First-principles data

arsenic(III) oxide (space group P-421c) by r2SCAN => volume per atom 16.4 Å³ per atom; vs measured: As2O3 (P21/c): volume 16.56 Å³/atom (diffraction)
Ti5AlC2 (space group P-6m2) by WC => density of electronic states g(E) within roughly 0.2 eV on either side of the Fermi level 0.470 states/eV per atom
wurtzite CdO (space group P63mc), started as wurtzite by r2SCAN => volume per atom 16.5 Å³ per atom; vs measured: CdO (Fm-3m): volume 12.94 Å³/atom (diffraction)
SrMgSb (space group I4/mmm) by r2SCAN => E_f -0.87 eV atom⁻¹
HfTi4MoSi4 (space group P4/m), -1.2% [110] uniaxial strain by PBEsol => volume per atom 15.0 Å³ per atom
hafnium trisulfide (space group Cmcm) by rev-vdW-DF2 => reciprocal of the direction-averaged inverse hole effective mass 0.889 m_e
C10H10AuN2S8 (space group P-1) by HSE06+D3(BJ) => computed bandgap 0.40 eV
Be6CdHgSe8 (space group F-43m) by PBEsol => average electron effective mass 0.15 m_e
Ba2UCrO6 (space group Fm-3m) by PBEsol+U => maximum spin magnetic moment on a single atom 2.554 μ_B
VBAsO (space group P4/nmm) by PBEsol => E_f -0.37 eV atom⁻¹
CsRbI2O6 (space group Pm) by MACE-MPA-0+D3(BJ) (machine-learned potential) => Voigt–Reuss–Hill shear modulus 15.47 GPa, E_VRH 38.27 GPa, Poisson's ratio (Voigt–Reuss–Hill average) 0.237, longitudinal sound velocity v_l (polycrystalline) 3.074 km/s, polycrystalline shear wave velocity 1.806 km/s, Debye temperature Θ_D from the average sound velocity 220.0 K
PtS2O8 (space group C2/m) by TASK => median energy of optical transitions 6.959 eV
Li2EuGeS4 (space group I-42m), (100)-plane biaxial strain: -0.75% by HSE06 => computed bandgap 1.64 eV; vs measured: unstrained Li2EuGeS4 (tetragonal, I-42m): band gap 2.54 eV
Fe3CoPt2Ni2 (space group Pmmm) by PBEsol => unit cell dimension a 3.654 angstrom, b-axis length 3.672 angstrom, unit-cell edge length c 7.170 angstrom, volumetric mass density 12.67 g cm⁻³, mean nearest-neighbour (NN) spacing 2.551 angstrom
BaCa3O4 (space group Pm-3m), on the lattice of SrCa3O4 by SevenNet-l3i5 (machine-learned potential) => K_0 124 GPa
α-cristobalite SiO2 (space group P41212), +1.5% shear strain between [001] and [110] by CHGNet 0.3.0 (machine-learned potential) => E_strained − E_unstrained 0.652 meV atom⁻¹, shear stress τ 0.891 GPa
Sr2SnGeO6 (space group C2/m) by r2SCAN (remark: doubtful) => reciprocal of the direction-averaged inverse hole effective mass 1.147 m_e
Ga5N2PAs2 (space group R3m), -2.4% biaxial strain in the (0001) plane by r2SCAN => volume per atom 16.8 Å³ per atom
Cu2Sn3ZnO6 (space group P4mm) by r2SCAN => density of electronic states g(E) within roughly 0.4 eV on either side of the Fermi level 0.233 states/eV per atom
K2NiCoH6 (space group P-3m1) by PBEsol => polycrystalline shear wave velocity 2.539 km/s, Debye temperature Θ_D from the average sound velocity 365.4 K
InAl7N2P6 (space group Pmm2), -1.2% [010] uniaxial strain by r2SCAN => unit cell dimension a 3.708 angstrom, b-axis length 7.367 angstrom, unit-cell edge length c 10.53 angstrom, volumetric mass density 2.988 g cm⁻³, mean nearest-neighbour (NN) spacing 2.167 angstrom, shortest Al–neighbor distance in the first coordination shell 1.975 angstrom
Ir3Co4 (space group Immm), pressure: 9 GPa by BEEF-vdW (remark: doubtful) => volume per atom 12.1 Å³ per atom
CaGaIn (space group P63/mmc) by SevenNet-l3i5 (machine-learned potential) => volume per atom 25.2 Å³ per atom
GaAsS4 (space group I-4) by HISS+SOC => average electron effective mass 0.81 m_e